Calculated properties

Within DFT-PBEsol, ordered Rb0.25K0.75I (space group #221) is found to have a Hill-averaged shear modulus GH of 5.85 GPa, a Young's modulus (Voigt–Reuss–Hill average) of 15.06 GPa, a highest zone-center phonon frequency of the computed cell of 97.19 1/cm, a formation energy referenced to the Fm-3m phases of KI and RbI of 4.555 meV per atom, an isotropic Poisson ratio (VRH) of 0.288 and a vL (polycrystal) of 2.440 km s⁻¹.
ordered Al0.5In0.5P (space group #115) was studied in PET-OMAD-S (machine-learned potential), where its Hill-averaged shear modulus GH equals 34.01 GPa, its Young's modulus (Voigt–Reuss–Hill average) equals 88.40 GPa, its highest zone-center phonon frequency of the computed cell equals 408.5 1/cm, its formation energy referenced to the F-43m phases of InP and AlP equals 11.95 meV per atom, its isotropic Poisson ratio (VRH) equals 0.299 and its vL (polycrystal) equals 5.655 km s⁻¹.
Within PET-OMAD-S (machine-learned potential), hexagonal lanthanum oxysulfide (at 16 gigapascals) is found to have a Hill-averaged shear modulus GH of 56.29 GPa, a Young's modulus (Voigt–Reuss–Hill average) of 148.9 GPa, a second-order elastic constant C11 of 231.0 GPa, a second-order elastic constant C12 of 135.3 GPa, a second-order elastic constant C13 of 72.51 GPa and a second-order elastic constant C33 of 238.8 GPa.
ordered YAs0.25P0.75 (space group #221) was studied in DFT (LDA), where its Hill-averaged shear modulus GH equals 63.50 GPa, its Young's modulus (Voigt–Reuss–Hill average) equals 155.7 GPa, its highest zone-center phonon frequency of the computed cell equals 279.4 1/cm, its formation energy referenced to the Fm-3m phases of YAs and YP equals 7.121 meV per atom, its isotropic Poisson ratio (VRH) equals 0.226 and its vL (polycrystal) equals 6.010 km s⁻¹.
magnesium metagermanate ilmenite was studied in DFT-PBEsol, where its Hill-averaged shear modulus GH equals 99.78 GPa, its Young's modulus (Voigt–Reuss–Hill average) equals 252.2 GPa, its second-order elastic constant C11 equals 357.0 GPa, its second-order elastic constant C12 equals 138.1 GPa, its second-order elastic constant C13 equals 84.36 GPa and its second-order elastic constant C33 equals 291.7 GPa.
Within GFN1-xTB (tight binding), ordered AlP0.75As0.25 (space group #160) is found to have a Hill-averaged shear modulus GH of 35.52 GPa, a Young's modulus (Voigt–Reuss–Hill average) of 90.96 GPa, a second-order elastic constant C11 of 124.5 GPa, a second-order elastic constant C12 of 45.53 GPa, a second-order elastic constant C13 of 37.09 GPa and a second-order elastic constant C33 of 132.6 GPa.
monteponite (cadmium oxide) (at 2 gigapascals) was studied in DFT-PBEsol, where its Hill-averaged shear modulus GH equals 51.03 GPa, its Young's modulus (Voigt–Reuss–Hill average) equals 138.0 GPa, its second-order elastic constant C11 equals 235.7 GPa, its second-order elastic constant C12 equals 116.3 GPa, its second-order elastic constant C44 equals 45.95 GPa and its isotropic Poisson ratio (VRH) equals 0.353.
delafossite copper indium oxide was studied in DFT-PBEsol, where its Hill-averaged shear modulus GH equals 37.21 GPa, its Young's modulus (Voigt–Reuss–Hill average) equals 102.4 GPa, its second-order elastic constant C11 equals 180.9 GPa, its second-order elastic constant C12 equals 79.59 GPa and its second-order elastic constant C13 equals 110.9 GPa.
Within PET-OMAD-S (machine-learned potential), PdRh intermetallic (space group #123) is found to have a Hill-averaged shear modulus GH of 102.7 GPa, a Young's modulus (Voigt–Reuss–Hill average) of 270.4 GPa, a highest zone-center phonon frequency of the computed cell of 235.2 1/cm, a mixing energy relative to Pd and Rh in the Fm-3m structure of 118.4 meV per atom, an isotropic Poisson ratio (VRH) of 0.317 and a vL (polycrystal) of 5.553 km s⁻¹.
Within DFT-PBEsol, CuAu-ordered Ga0.5Al0.5N (space group #115) is found to have a Hill-averaged shear modulus GH of 111.5 GPa, a Young's modulus (Voigt–Reuss–Hill average) of 280.8 GPa, a second-order elastic constant C11 of 382.2 GPa, a second-order elastic constant C12 of 51.31 GPa and a second-order elastic constant C13 of 152.3 GPa.
mercury telluride (space group #216) was studied in DFT-PBEsol, where its Hill-averaged shear modulus GH equals 14.26 GPa, its Young's modulus (Voigt–Reuss–Hill average) equals 38.42 GPa, its second-order elastic constant C11 equals 52.55 GPa, its second-order elastic constant C12 equals 36.56 GPa, its second-order elastic constant C44 equals 21.00 GPa and its isotropic Poisson ratio (VRH) equals 0.347. Experiment gives HgTe (F-43m) a shear modulus of 14.7 GPa, a Young's modulus of 39.4 GPa (290 K, Hill average from single-crystal stiffnesses), a C11 of 53.86 GPa (single crystal, 290 K, ultrasonic), a C12 of 36.6 GPa (cubic), a C44 of 21.1 GPa (single crystal) and a Poisson's ratio of 0.35 (290 K, Hill average from single-crystal stiffnesses).
mercury lead fluoride (HgPb3F8) (space group #221) was studied in DFT-PBEsol, where its Hill-averaged shear modulus GH equals 22.48 GPa, its Young's modulus (Voigt–Reuss–Hill average) equals 61.87 GPa, its highest zone-center phonon frequency of the computed cell equals 332.7 1/cm, its formation energy referenced to the Fm-3m phases of PbF2 and HgF2 equals -3.148 meV per atom, its isotropic Poisson ratio (VRH) equals 0.376 and its vL (polycrystal) equals 3.693 km s⁻¹.
Within DFT-PBEsol, AlBNP (space group #156) is found to have a Hill-averaged shear modulus GH of 114.8 GPa, a Young's modulus (Voigt–Reuss–Hill average) of 281.5 GPa, a second-order elastic constant C11 of 368.6 GPa, a second-order elastic constant C12 of 85.00 GPa and a second-order elastic constant C13 of 60.33 GPa.
antifluorite K2PtCl6 (space group Fm-3m) was studied in DFT-PBEsol, where its Hill-averaged shear modulus GH equals 8.35 GPa, its Young's modulus (Voigt–Reuss–Hill average) equals 21.32 GPa, its second-order elastic constant C11 equals 24.66 GPa, its second-order elastic constant C12 equals 11.52 GPa and its second-order elastic constant C44 equals 9.81 GPa.
tungsten ruthenium silicide (WRuSi) (space group #216) was studied in DFT-PBEsol, where its Hill-averaged shear modulus GH equals 85.64 GPa, its Young's modulus (Voigt–Reuss–Hill average) equals 229.8 GPa, its second-order elastic constant C11 equals 323.1 GPa, its second-order elastic constant C12 equals 201.5 GPa, its second-order elastic constant C44 equals 107.8 GPa and its isotropic Poisson ratio (VRH) equals 0.342.
zinc-blende HgSe (space group F-43m) (at 2 GPa) was studied in DFT-PBEsol, where its Hill-averaged shear modulus GH equals 12.93 GPa, its Young's modulus (Voigt–Reuss–Hill average) equals 36.23 GPa, its second-order elastic constant C11 equals 69.93 GPa, its second-order elastic constant C12 equals 57.02 GPa, its second-order elastic constant C44 equals 20.52 GPa and its isotropic Poisson ratio (VRH) equals 0.402. As measured, HgSe (F-43m) at ambient pressure has a shear modulus of 14.8 GPa (isotropic average of measured elastic constants), a C12 of 51 GPa (single crystal), a C44 of 23.07 GPa (0 K, 10 MHz ultrasonic pulse-echo) and a Poisson's ratio of 0.361 (isotropic average of measured elastic constants). As measured, HgSe (zinc blende, F-43m) at ambient pressure has a C11 of 62.2 GPa (292 K, ultrasound).
pyrite-type osmium disulfide was studied in DFT-PBEsol, where its Hill-averaged shear modulus GH equals 148.6 GPa, its Young's modulus (Voigt–Reuss–Hill average) equals 364.2 GPa, its second-order elastic constant C11 equals 499.0 GPa, its second-order elastic constant C12 equals 82.65 GPa, its second-order elastic constant C44 equals 118.2 GPa and its isotropic Poisson ratio (VRH) equals 0.226.
Cu3ScGa2O6 (space group C2/m) was studied in PET-OMAD-S (machine-learned potential), where its Hill-averaged shear modulus GH equals 53.91 GPa, its Young's modulus (Voigt–Reuss–Hill average) equals 144.8 GPa, its highest zone-center phonon frequency of the computed cell equals 688.4 1/cm, its formation energy referenced to the R-3m phases of CuGaO2 and CuScO2 equals 27.93 meV per atom, its isotropic Poisson ratio (VRH) equals 0.343 and its vL (polycrystal) equals 6.299 km s⁻¹.
Pt2CuAl intermetallic (space group #156) was studied in PET-OMat-S (machine-learned potential), where its Hill-averaged shear modulus GH equals 56.75 GPa, its Young's modulus (Voigt–Reuss–Hill average) equals 153.5 GPa, its second-order elastic constant C11 equals 262.6 GPa, its second-order elastic constant C12 equals 135.0 GPa, its second-order elastic constant C13 equals 111.5 GPa and its second-order elastic constant C33 equals 316.9 GPa.
Within DFT-PBEsol, dolomite CaMgC2O6 is found to have a Hill-averaged shear modulus GH of 45.89 GPa, a Young's modulus (Voigt–Reuss–Hill average) of 118.8 GPa, a second-order elastic constant C11 of 205.9 GPa, a second-order elastic constant C12 of 71.41 GPa and a second-order elastic constant C13 of 61.75 GPa. When it is measured, the shear modulus is 45.72 GPa (trigonal, 298 K, Hill average of single-crystal stiffnesses, ultrasonic pulse), the Young's modulus is 116.6 GPa (dolomite), the C11 is 205 GPa (ultrasonic), the C12 is 71 GPa (ultrasonic) and the C13 is 57.4 GPa (dolomite).
K2Te (space group Fm-3m) was studied in DFT-PBEsol, where its Hill-averaged shear modulus GH equals 6.96 GPa, its Young's modulus (Voigt–Reuss–Hill average) equals 17.99 GPa, its second-order elastic constant C11 equals 24.19 GPa, its second-order elastic constant C12 equals 9.49 GPa and its second-order elastic constant C44 equals 6.72 GPa.
epsilon-ZrH2 (space group I4/mmm) was studied in PET-OMAD-S (machine-learned potential), where its Hill-averaged shear modulus GH equals 22.70 GPa, its Young's modulus (Voigt–Reuss–Hill average) equals 64.29 GPa, its second-order elastic constant C11 equals 183.8 GPa, its second-order elastic constant C12 equals 108.3 GPa, its second-order elastic constant C13 equals 112.1 GPa and its second-order elastic constant C33 equals 135.3 GPa.
Pt3Au intermetallic (space group #221) was studied in PET-OMAD-S (machine-learned potential), where its Hill-averaged shear modulus GH equals 40.05 GPa, its Young's modulus (Voigt–Reuss–Hill average) equals 113.8 GPa, its highest zone-center phonon frequency of the computed cell equals 186.3 1/cm, its mixing energy relative to Pt and Au in the Fm-3m structure equals 53.13 meV per atom, its isotropic Poisson ratio (VRH) equals 0.420 and its vL (polycrystal) equals 3.728 km s⁻¹.
Within PET-OMat-S (machine-learned potential), AgCuSn2 intermetallic (space group #164) is found to have a Hill-averaged shear modulus GH of 17.42 GPa, a Young's modulus (Voigt–Reuss–Hill average) of 47.58 GPa, a second-order elastic constant C11 of 79.66 GPa, a second-order elastic constant C12 of 54.83 GPa, a second-order elastic constant C13 of 43.70 GPa and a second-order elastic constant C33 of 87.95 GPa.